## Eu in Im-3m
r2SCAN results
binding energy per atom relative to free atoms: 2.18 eV atom⁻¹
experiment: Eu (bcc, Im-3m): cohesive energy = 42 kcal/mol, or 1.82 eV per atom (heat of sublimation)

## cubic Li<sub>2</sub>ZnGe in F-43m
r2SCAN results
binding energy per atom relative to free atoms: 2.49 eV atom⁻¹

## LiInS2 in Pna21
r2SCAN results
binding energy per atom relative to free atoms: 3.60 eV atom⁻¹

## orthorhombic Cr<sub>2</sub>SiO<sub>4</sub> in Fddd
r2SCAN results
binding energy per atom relative to free atoms: 5.63 eV atom⁻¹

## orthorhombic Na<sub>2</sub>Ga<sub>2</sub>GeS<sub>6</sub> in Fdd2
r2SCAN results
binding energy per atom relative to free atoms: 3.64 eV atom⁻¹

## Tl3AsSe3 in R3m
r2SCAN+rVV10 results
binding energy per atom relative to free atoms: 2.97 eV atom⁻¹

## orthorhombic LiNiPO<sub>4</sub> in Pnma
r2SCAN results
binding energy per atom relative to free atoms: 5.17 eV atom⁻¹

## rock-salt SrO, structure from r2SCAN relaxation
AFQMC results
binding energy per atom relative to free atoms: 5.21 eV atom⁻¹
experiment: cohesive energy = 5.18 eV per atom (with the zero-point motion left in, extrapolated to 0 K, from enthalpies of formation and atomisation)

## tetragonal LaCuOS in P4/nmm
r2SCAN results
binding energy per atom relative to free atoms: 5.67 eV atom⁻¹

## cubic SiAs<sub>2</sub>
r2SCAN results
binding energy per atom relative to free atoms: 3.44 eV atom⁻¹

## Cr3Si-type Nb<sub>3</sub>Al
r2SCAN+rVV10 results
binding energy per atom relative to free atoms: 6.23 eV atom⁻¹

## MnGeP<sub>2</sub> chalcopyrite
r2SCAN results
binding energy per atom relative to free atoms: 3.75 eV atom⁻¹

## perovskite RbMnF<sub>3</sub> in Pm-3m
r2SCAN results
binding energy per atom relative to free atoms: 4.33 eV atom⁻¹

## half-Heusler TiNiSn in F-43m
r2SCAN results
binding energy per atom relative to free atoms: 4.75 eV atom⁻¹

## tetragonal scheelite BiVO<sub>4</sub>
r2SCAN+rVV10 results
binding energy per atom relative to free atoms: 5.32 eV atom⁻¹

## hexagonal Y<sub>5</sub>Sn<sub>3</sub> in P6<sub>3</sub>/mcm
r2SCAN+rVV10 results
binding energy per atom relative to free atoms: 4.91 eV atom⁻¹

## monoclinic Sr<sub>2</sub>CaWO<sub>6</sub> in P2<sub>1</sub>/c
r2SCAN results
binding energy per atom relative to free atoms: 6.12 eV atom⁻¹

## alpha-NaVO<sub>3</sub>
r2SCAN results
binding energy per atom relative to free atoms: 5.36 eV atom⁻¹

## rhombohedral Sb in R-3m
r2SCAN results
binding energy per atom relative to free atoms: 2.55 eV atom⁻¹
experiment: cohesive energy = 2.7 eV per atom (0 K)

## Cu4O3 in I41/amd
r2SCAN+rVV10 results
binding energy per atom relative to free atoms: 4.24 eV atom⁻¹

## orthorhombic LaInO<sub>3</sub> in Pnma
r2SCAN+rVV10 results
binding energy per atom relative to free atoms: 5.95 eV atom⁻¹

## 2-MnP4 in P-1
r2SCAN results
binding energy per atom relative to free atoms: 3.70 eV atom⁻¹

## Cs2Cd3Te4 in Ibam
r2SCAN+rVV10 results
binding energy per atom relative to free atoms: 2.60 eV atom⁻¹

## trigonal Zn<sub>3</sub>In<sub>2</sub>S<sub>6</sub> in P3m1
r2SCAN results
binding energy per atom relative to free atoms: 3.24 eV atom⁻¹